DFT results

compound  space group  case  method  theoretical bandgap [eV]  experiment
BaSrLiReO6  F-43m  -  r²SCAN  2.13  -
ordered W₀.₂Mo₀.₈  No. 87  (110) surface plane, 4.9 Å thin film  r²SCAN  0.00  -
Ta₂TiC₃  No. 71  (001) surface plane, 18.7 Å thin film  GGA-PBEsol  0.00  -
InGaSe₃  No. 160  2D sheet, 2-layer-thick film  DFT-LDA  0.00  -
Ni₃Sn₂Sb₂  No. 12  (001) surface plane, 5.1 Å thin film  r²SCAN  0.00  -
ordered Sn₀.₅Ge₀.₅O₂  No. 14  (010) surface plane, 9.8 Å thin film  r²SCAN  1.71  -
hexagonal GeO₂  -  (0001) surface plane, 7.7 Å thin film  HSE  4.22  bulk GeO2 (hexagonal, quartz type, P3121): band gap = 6.6 eV
Ge2SeTe  P21/m  sheet, 1 layer  HSE06@PBE  0.89  -
phenacite-type Ge₃N₄  -  -  GGA-PBEsol  1.71  -
BaPbSO5  Cm  -  PBE0@PBE  5.58  -
ZrSnSe₄  No. 12  -  PBE+D3(BJ)  0.00  -
clinopyroxene MgGeO₃  -  -  PBE+D3  2.73  MgGeO3 (Pbca): optical gap = 5.68 eV (polycrystal, 295 K, diffuse reflectance)
MgZnSi₂O₆  No. 146  -  GW (G₀W₀@PBE)  6.32  -
SnPtSSe3  -  sheet  HSE03  1.37  -
Ca₃Zn₃B₂N₆  No. 107  -  GGA-PBE  0.00  -
ZrTi₃VN₅  No. 107  (110) surface plane, 6.5 Å thin film  HSE03  0.00  -
Ga₃Al₂PSb₂As₂  No. 8  -  HSE06@PBE  0.97  -
ReGe₂  No. 12  (100) surface plane, 12.0 Å thin film  r²SCAN+D3(BJ)  0.00  -
Ge2SSe  P21/m  -  PBE0@PBE  2.08  Ge2SSe (alloy, Pnma): band gap = 1.38 eV (polarised absorption and photoreflectance)
WZ AlAs  -  -  DFT-LDA  1.69  AlAs (F-43m): band gap = 2.16 eV (approximate)
Cd₄SSeTe₂  No. 8  -  HSE06@PBE  0.83  -
Pb2STe  C2/m  (010) surface, 17.6 Å film  HSE06@PBE  1.18  -
Hg₃B₂O₆  No. 167  -  HSE06@PBE  3.73  -
LaRh₂B₂C  No. 139  (100) surface plane, 3.9 Å thin film  GGA-PBEsol  0.00  -